Task: estimate the DFT-PBEsol result for Hf2CN (R-3m).
Answer: volume 11.8 Å³/atom

Q: What does CHGNet 0.3.0 (machine-learned potential) give for SnSi2O6 (C2) (-1.5% biaxial strain in the (001) plane)?
A: The volume is 15.4 Å³/atom.

Task: estimate the DFT-PBE result for lutetium gallium oxide (LuGa3O6) (Cm) ((010) biaxial strain, ε = -1.2%).
Answer: volume 11.9 Å³/atom

Task: estimate the DFT-r2SCAN result for Ru3SiGe4 (P3m1) ((0001) biaxial strain, ε = -1.5%).
Answer: volume 17.4 Å³/atom

Task: estimate the DFT-PBEsol result for K2TaNbO6 (P4/mmm).
Answer: volume 12.7 Å³/atom

Task: estimate the PET-OMat-S (machine-learned potential) result for indium scandium nitride (InScN2) (Cm).
Answer: volume 15.3 Å³/atom

Q: What does DFT-PBE give for tungsten nitride (WN) (P6_3/mmc) ((0001) biaxial strain, ε = +1.5%)?
A: The volume is 10.5 Å³/atom.
Experimentally, unstrained WN (P-6m2) has a volume of 10.23 Å³/atom (diffraction).

Q: What does PBE+D3(BJ) give for tantalum sulfide (TaS2) (P6_3mc)?
A: The volume is 18.6 Å³/atom.
In experiments on TaS2 (Fmm2), the volume is 35.06 Å³/atom (diffraction).

Q: What does SCAN give for stumpflite (PtSb)?
A: The volume is 20.3 Å³/atom.
Experiment gives it a volume of 20.20 Å³/atom (diffraction).

Task: estimate the PET-MAD-S 1.6 (machine-learned potential) result for HfZrNbN3 (I4mm) (+1% biaxial strain in the (001) plane).
Answer: volume 11.8 Å³/atom

Q: What does PET-MAD-S 1.6 (machine-learned potential) give for vacancy-ordered double perovskite Cs2TeCl6 (Fm-3m) (uniaxial strain ε = -0.5% along [110])?
A: The volume is 32.5 Å³/atom.
In the lab, unstrained Cs2TeCl6 (Fm-3m) shows a volume of 31.69 Å³/atom (diffraction).

Task: estimate the DFT (LDA) result for CsRbAl2BrCl5 (Imm2).
Answer: volume 26.7 Å³/atom